Magnéli phase O₁₁V₆(103); r²SCAN+U+rVV10; γ_surf: 1.04 J m-2
HgS₄Zn₃ (space group Pmn2₁); r²SCAN+rVV10; rigidity modulus: 28 GPa; Young's modulus E: 75 GPa
Ba2In2O5 (space group Ima2); DD-r²SCANH with spin-orbit coupling; calculated Eg: 3.10 eV [measured: optical gap 2.94 eV (at an unstated temperature, by diffuse reflectance spectroscopy, on a polycrystal)]
HfN₂W (space group Pnma); r2SCAN; magnetic moment: 0.00 μ_B/atom
Cu₃O₄Y (space group Pm3̄n); r2SCAN; magnetic moment: 0.00 μ_B/atom
Au₂BiIn (space group Pm); r2SCAN; bulk modulus: 80 GPa
BaAg2SnS4 (space group I222), (010) surface; r²SCAN+rVV10; γ_surf: 0.44 J m-2
Cd₂MgTe₃ (space group Cc); r2SCAN; ΔEf: -0.73 eV atom⁻¹
Fe₂Te₂Y₅(021) (space group Cmcm); r2SCAN; γ_surf: 0.80 J m-2
YFeH4 (space group Cmcm); HSE06; calculated smallest direct band-gap energy Eg,dir: 0.62 eV
N₃TaZn₂ (space group Cmc2₁), point defect Mgᵢ; r²SCAN, against HSE06's band edges; ionization energy of the deepest defect level, measured from the nearer band edge: 0.58 eV
strontium zincate (space group Pnma); the study of doping limits (r²SCAN, against HSE06's band edges); n-type doping limit below the CBM: 0.13 eV; EF − EV at the p-type doping limit: 0.34 eV; lower of the n-type and p-type doping limits: 0.13 eV